DFT results

Formula & Symmetry & Functional & Volume per atom [Å^3/atom] & observed \\
\hline
tetragonal FeNpO$_{6}$Ti & P4$_{2}$nm & r2SCAN+U & 11.8 & - \\
tetragonal Ni$_{2}$PtRh$_{5}$ & I4/mmm & r2SCAN & 13.3 & - \\
cubic HfIrRhSc & F-43m & r2SCAN & 17.0 & - \\
monoclinic Cl$_{6}$NiPu & C2/m & r2SCAN+U+rVV10 & 25.0 & - \\
monoclinic Co$_{5}$La$_{12}$S & C2/m & r2SCAN+rVV10 & 30.0 & - \\
monoclinic Al$_{2}$NbV$_{8}$ & C2/m & r2SCAN & 14.4 & - \\
VWCr14 & Cmmm & r2SCAN & 13.1 & - \\
monoclinic CsCuPbS$_{2}$ & P2/c & r2SCAN+rVV10 & 30.6 & - \\
orthorhombic IO$_{4}$Rb$_{3}$ & Imm2 & r2SCAN & 21.8 & - \\
rhombohedral O$_{12}$SbSc$_{6}$ & R-3 & r2SCAN & 11.4 & - \\
tetragonal CoGaIr$_{2}$ & P4/mmm & r2SCAN & 13.4 & - \\
tetragonal Ca$_{2}$P$_{3}$Pt$_{7}$Y & I-4m2 & r2SCAN & 17.5 & - \\
triclinic AgKO$_{7}$S$_{2}$ & P-1 & r2SCAN & 14.3 & - \\
rhombohedral AuPdPt$_{2}$ & R-3m & r2SCAN & 15.7 & - \\
tetragonal Rh$_{5}$Sc$_{2}$Si$_{2}$Zr & P4/mbm & r2SCAN & 15.7 & - \\
YAl & Cmcm & r2SCAN & 25.6 & - \\
tetragonal Au$_{6}$CrCu & P4/mmm & r2SCAN & 16.6 & - \\
monoclinic AsBaRbS$_{4}$ & P2$_{1}$/m & r2SCAN+rVV10 & 29.0 & - \\
triclinic C$_{15}$H$_{14}$ClCuN$_{3}$O$_{6}$ & P-1 & r2SCAN+rVV10 & 9.8 & - \\
cubic Li$_{3}$O$_{12}$RbTa$_{4}$ & Im-3 & r2SCAN & 11.2 & - \\
monoclinic Mn$_{3}$O$_{6}$Rb & C2/m & r2SCAN+U & 14.9 & - \\
cubic Al$_{12}$NiY$_{4}$ & Im-3m & r2SCAN & 18.4 & - \\
monoclinic Br$_{6}$CuKSb & C2 & r2SCAN+U+rVV10 & 32.7 & - \\
cubic AsNa$_{3}$ & Fm-3m & r2SCAN & 22.1 & AsNa3 (P63/mmc): volume 25.17 Å³/atom (diffraction) \\
hexagonal S$_{6}$SiV$_{3}$ & P6$_{3}$/mcm & r2SCAN & 16.4 & - \\
rhombohedral Ca$_{2}$Ni$_{9}$Sr & R-3m & r2SCAN & 14.6 & - \\
CaNi4Si2 & P42/mnm & r2SCAN & 13.2 & - \\
cubic Nb$_{6}$SnTa & Pm-3 & r2SCAN & 18.5 & - \\
CrTe2 & P63mc & r2SCAN+rVV10 & 26.4 & - \\
monoclinic BrCCe$_{4}$Cl$_{2}$I$_{2}$ & C2/m & r2SCAN+U & 31.5 & - \\
cubic GaNiRuTi & F-43m & r2SCAN & 13.3 & - \\
Rb3La3UTe8 & R-3m & r2SCAN+rVV10 & 42.4 & - \\